Computed values

Compound; Symmetry; Method; Average volume per atom [Å³ per atom]; experiment
Pr8CoV3O16(AsO4)4; #82; r²SCAN; 13.0; -
copper(I) oxide (Cu2O); #224; r²SCAN; 12.8; volume = 12.96 Å³/atom (diffraction)
Sr3AlN3; #176; r2SCAN+rVV10; 19.0; -
FeGe16Si6O44(PO4); #1; r²SCAN; 13.3; -
NiFe2O4; P4122; r²SCAN; 10.2; -
LiSbO3; R-3; r²SCAN; 11.3; LiSbO3 (Pnna): volume = 10.78 Å³/atom (diffraction)
Li3Cu(C6H4O3N)4·4H2O; P1; r2SCAN+D4; 9.4; -
sodium orthoborate (Na3BO3); #14; r²SCAN; 11.9; volume = 12.18 Å³/atom (diffraction)
Hf2AlC MAX phase; P63/mmc; r²SCAN; 16.5; -
Fe3Co4Zn; #229; r²SCAN; 11.4; -
Cd31RhTe24Se8; #35; r2SCAN+rVV10; 32.7; -
Ba3Mg2Ir4; #38; GGA-PBEsol; 24.8; -
Ba7HgTe7; P4/nmm; r²SCAN; 42.9; -
CaPoO3; #161; r²SCAN; 15.5; -
Y2CF2; P-3m1; r²SCAN; 14.7; -
SrNdCu4; C2/m; r²SCAN; 20.7; -